WC predicts that the neutral hafnium vacancy (site 2 of 2) in Hf2GaC in R3m (28-atom cell) has a density of states within about 0.4 eV of the Fermi energy of 0.448 states/eV per atom.

DFT (LDA) gives the (110) facet of Ru3GeSi2 in P4/mmm (4.2 Å film) a density of states within about 0.2 eV of the Fermi energy of 0.851 states/eV per atom.

r2SCAN+rVV10 predicts that Nb substituting for Zr (8-fold site) in Zr5MnSb3 in P63/mcm (1 in 20) has a substitutional energy of 0.86 eV.

DFT (r2SCAN) predicts that the (10-10) surface of AgAlO2 in P63/mmc (12.5 Å film) has an ionisation energy of 5.36 eV.

DFT-PBEsol predicts that FeCo5Ni2 in I4/mmm has a polycrystalline shear wave velocity of 3.418 km/s and an elastic Debye temperature θ_D of 518.8 K.

DFT (LDA) gives the neutral germanium self-interstitial in ordered Sn0.5Ge0.5O in P4/nmm (32-atom cell, from the pure elements) (remark: doubtful: it includes the strain energy of another functional's geometry) a formation energy of 3.20 eV.

r2SCAN+D3(BJ)+SOC predicts that a neutral W-on-Nb antisite in NbW7 in R-3m (32-atom cell, Nb-rich) (remark: doubtful: it includes the strain energy of another functional's geometry) has a formation energy of 0.32 eV.

r2SCAN+SOC gives YZrN2 in R-3m (remark: doubtful: it includes the strain energy of another functional's geometry) a formation enthalpy of -1.99 eV per atom.

hybrid DFT (HSE06) predicts that MgSO4 in I-4 has a calculated E_g (direct) of 7.417 eV.

PET-MAD-S 1.6 (machine-learned potential) predicts that La4Pd2Ag5 in P2/m has a formation enthalpy of -0.43 eV per atom.

r2SCAN+rVV10 predicts that substitutional phosphorus on the oxygen site (next to 2 Ni) in Y2Ni2O7 in Fd-3m (1 in 28) has a calculated max. energy gap near E_F of 0.302 eV and a calculated E_gap (HOMO-LUMO) of 0.302 eV.

MACE-MPA-0 (machine-learned potential) predicts that SrNi2In2 in C2/m has a formation enthalpy of -0.26 eV per atom.

hybrid DFT (HSE06) predicts that LaCeInGe2 in Cmmm has a calculated band gap E_g of 0.00 eV.

vdW-DF-C09 predicts that a two-dimensional structure of VSnS2Se2 in P2/m (2 layers) (remark: doubtful: the cells may differ in a second way, such as a distortion that only some of them made, so their differences needn't come from the stated change) has a net magnetic moment μ of 0.11 μB/atom.

DFT-PBEsol predicts that Cs6Fe2O5 in Cm has a largest on-site spin moment of 2.937 Bohr magnetons.

DFT-PBEsol gives the (110) surface of Co3Ni2Si5 in P4/mmm (3.9 Å film) an electron work function of 5.09 eV.

hybrid DFT (HSE06) predicts that scheelite-type LiBiF4 has a formation enthalpy of -2.67 eV per atom.

HSEsol gives a thin film exposing the (101) face of ZrRh5Al4 (about 9 Å thick (on the ordered crystal's own axes), with In for the outermost Al) a calculated band gap E_g of 0.00 eV.

hybrid DFT (HSE06) gives the (11-20) surface of Hf2PdNi3Al2 in P3m1 (4.1 Å film) an electron work function of 4.34 eV.

HISS gives the (101) surface of Pt4NiAg in P4/mmm (8.0 Å film) a net magnetic moment μ of 0.43 μB/atom.

DFT (r2SCAN) predicts that substitutional lithium on the silver site in Pd5Au4Ag2 in P-1 (1 in 6) has a density of states within about 0.4 eV of the Fermi energy of 0.557 states/eV per atom.

hybrid DFT (HSE06) predicts that the (001) facet of V7W2Mo2 in C2/m (11.4 Å film) has a density of states within about 0.2 eV of the Fermi energy of 0.601 states/eV per atom.

DFT (LDA) gives a neutral Al interstitial in Ga2Al3 in R-3m (65-atom cell, Al-rich) (remark: doubtful: it includes the strain energy of another functional's geometry) a formation energy of 1.19 eV.

r2SCAN+D4 predicts that the (100) surface of AgAlS2 in Pna21 (6.6 Å film) has a conduction band minimum below the vacuum level of 3.24 eV.

DFT (r2SCAN) gives substitutional carbon on the nitrogen site (next to 3 Mg, 2 Ta and 1 Ti) in Mg4Ta3TiN8 in R-3m (1 in 16) a substitutional energy of 2.08 eV.

optB88-vdW predicts that the neutral sulfur vacancy in Ga2SSe2 in Cc (30-atom cell) has a calculated max. energy gap near E_F of 1.485 eV and a calculated E_gap (HOMO-LUMO) of 1.485 eV.

hybrid DFT (HSE06) gives the neutral scandium vacancy in Sc2IrCu in Fm-3m (32-atom cell) a density of states within about 0.4 eV of the Fermi energy of 0.473 states/eV per atom.

LC-ωPBE predicts that divanadium pentoxide in Cc has a calculated max. energy gap near E_F of 8.214 eV and a calculated E_gap (HOMO-LUMO) of 8.214 eV. When V2O5 (orthorhombic layered (Pmmn)) is measured, the optical gap is 2.3 eV (single crystal, 300 K, transmission EELS).

DFT-PBEsol gives the (010) facet of Hf3Ti2TaN6 in C2/m (4.7 Å film) a surface energy γ of 2.86 J m-2.

r2SCAN+D3(BJ) predicts that substitutional bismuth on the mercury site (site 2 of 2) in Hg2Zn4S3Se3 in P3m1 (1 in 8) has a substitutional energy of 1.41 eV.

hybrid DFT (HSE06) gives a two-dimensional structure of Hf2TiS2Se4 a calculated max. energy gap near E_F of 1.014 eV and a calculated E_gap (HOMO-LUMO) of 1.014 eV.

DFT (r2SCAN) gives a neutral Hf vacancy in YHfGe in P4/nmm (24-atom cell, from the pure elements) a formation energy of 1.85 eV.